Computed values

When CsKBi3 in Fmmm is calculated with r2SCAN meta-GGA, the lattice constant a is 9.114 Å, the lattice constant b is 11.35 Å, the lattice constant c is 17.85 Å, the density is 5.749 g/cm³ and the mean distance to the nearest neighbour is 3.330 Å.

When ScNi2 in Fd-3m is calculated with r2SCAN meta-GGA, the lattice constant a is 6.848 Å, the density is 6.715 g/cm³ and the mean distance to the nearest neighbour is 2.560 Å. In the lab, it shows a = 6.906 Å (diffraction).

When Sc4RuNi in I422 (at 4 GPa) is calculated with r2SCAN meta-GGA, the lattice constant a is 6.311 Å, the lattice constant c is 5.603 Å, the density is 5.053 g/cm³, the mean distance to the nearest neighbour is 2.719 Å and the mean distance from the Ni site to its 10 nearest neighbours is 2.735 Å.

We ran r2SCAN meta-GGA on ordered In0.75Ga0.25As in I4/mmm and found that its lattice constant a is 5.617 Å, its lattice constant c is 11.20 Å, its density is 6.713 g/cm³, its mean distance to the nearest neighbour is 2.744 Å, its shortest distance from Ga to its first shell of neighbours is 2.649 Å and its longest distance from Ga to its first shell of neighbours is 2.808 Å.

We ran rev-vdW-DF2 on TaHf2S4Se2 in P3m1 and found that its lattice constant a is 3.489 Å, its lattice constant c is 19.24 Å, its density is 6.747 g/cm³ and its mean distance to the nearest neighbour is 2.576 Å.

When ScPtNiGa in P63mc is calculated with r2SCAN meta-GGA, the lattice constant a is 4.178 Å, the lattice constant c is 8.330 Å, the density is 9.720 g/cm³ and the mean distance to the nearest neighbour is 2.571 Å.

We ran HSE06+D3 on carbon diselenide in P42/mnm (at 3 GPa, started as P42/mnm) and found that its lattice constant a is 5.094 Å, its lattice constant c is 5.725 Å, its density is 3.799 g/cm³, its mean distance to the nearest neighbour is 1.680 Å and its shortest distance from C to another atom is 1.680 Å.

We ran GGA-PBEsol on TaPd6Sb in P4/mmm and found that its lattice constant a is 3.942 Å, its lattice constant c is 7.963 Å, its density is 12.63 g/cm³ and its mean distance to the nearest neighbour is 2.740 Å.